DFT results

With r2SCAN+rVV10, we obtain for Sn2ZnCdTe4 in P3m1 (+1% biaxial strain in the (0001) plane) an atomic volume of 35.2 Å³/atom.
Calculations on NbSn2Se2S4 in C2/m (-1.5% biaxial strain in the (001) plane) with r2SCAN+D3(BJ) yield an atomic volume of 22.9 Å³/atom.
Calculations on V3MoC4 in P4/mmm with HSE yield an atomic volume of 9.1 Å³/atom.
With MACE-MPA-0 (machine-learned potential), we obtain for CuGeAsSe in R3m an atomic volume of 22.4 Å³/atom.
With GGA-PBEsol, we obtain for Pb7S5Se2 in R-3m (at 4 GPa) an atomic volume of 24.9 Å³/atom.
With PET-MAD-S 1.6 (machine-learned potential), we obtain for CsRb3P2Br10 in Pmm2 an atomic volume of 36.6 Å³/atom.
Calculations on Pt3Ni3Ge4 in Cm with MACE-MPA-0 (machine-learned potential) yield an atomic volume of 14.9 Å³/atom.
With SevenNet-0 (machine-learned potential), we obtain for Mg3SnSi2O8 in C2/m (-1% biaxial strain in the (100) plane) an atomic volume of 12.5 Å³/atom.
With WC, we obtain for Fe6AlSn in P4/mmm an atomic volume of 12.3 Å³/atom.
With GGA-PBEsol, we obtain for Zr4Co4AlIn in C2/m an atomic volume of 16.1 Å³/atom.
With GGA-PBEsol, we obtain for In4Al3P3As4 in R3m (at 4.5 GPa) an atomic volume of 23.2 Å³/atom.
Calculations on SrAg3Al2 in P6/mmm with GGA-PBEsol yield an atomic volume of 20.1 Å³/atom.
Calculations on Ga6P3AsSb2 in P3m1 with PET-MAD-S 1.6 (machine-learned potential) yield an atomic volume of 23.4 Å³/atom.
Calculations on GaBAs2 in R3m with vdW-DF-C09 yield an atomic volume of 18.5 Å³/atom.
With GGA-PBEsol, we obtain for Ni3Cu7 in Cm an atomic volume of 11.0 Å³/atom.
With GGA-PBEsol, we obtain for La3Co7Pd2 in R-3m an atomic volume of 15.6 Å³/atom.
With r²SCAN, we obtain for Zr6FeIn5 in Immm an atomic volume of 21.2 Å³/atom.
Calculations on CdBeSSe in R3m with PET-OMat-S (machine-learned potential) yield an atomic volume of 21.6 Å³/atom.
Calculations on FeMg5Cd in Ama2 with GGA-PBEsol (remark: not the ground state) yield an atomic volume of 19.9 Å³/atom.
With OFR2, we obtain for cubic TaN (at 2.5 GPa) an atomic volume of 10.5 Å³/atom. In the lab, TaN (P6/mmm) at ambient pressure shows a volume of 11.31 Å³/atom (diffraction).
Calculations on FeMgSe in P-3m1 with rev-vdW-DF2 yield an atomic volume of 20.0 Å³/atom.
With r²SCAN, we obtain for CrPd3 in I4/mmm (remark: doubtful) an atomic volume of 14.8 Å³/atom.
With MEAM (force field), we obtain for D03 Fe3Al (+1.5% uniaxial strain along [110]) an atomic volume of 12.0 Å³/atom.
With GGA-PBEsol, we obtain for NiWS4 in P2/c an atomic volume of 15.8 Å³/atom.
With MACE-MPA-0 (machine-learned potential), we obtain for HfV4C4P in I4/mmm an atomic volume of 10.9 Å³/atom.
Calculations on HfZr3Ni2Ge2Si2 in Cm with GGA-PBEsol yield an atomic volume of 16.0 Å³/atom.
With GGA-PBEsol, we obtain for YTiAu6 in P1 an atomic volume of 17.8 Å³/atom.
With GGA-PBEsol, we obtain for YScAu2Si2 in P3m1 (at 8 GPa) an atomic volume of 17.4 Å³/atom.
Calculations on BaSrIrMg in R3m (-1.2% biaxial strain in the (0001) plane) with MACE-MPA-0 (machine-learned potential) yield an atomic volume of 36.0 Å³/atom.
With HSE06+D3, we obtain for Sb2Se2Te in R3m an atomic volume of 28.5 Å³/atom. As measured, it has a volume of 28.79 Å³/atom (diffraction).
With PET-MAD-S 1.6 (machine-learned potential), we obtain for ScInS2 in P-3m1 an atomic volume of 23.2 Å³/atom.
With r²SCAN, we obtain for Ag5Zn3 in P2/m an atomic volume of 16.0 Å³/atom.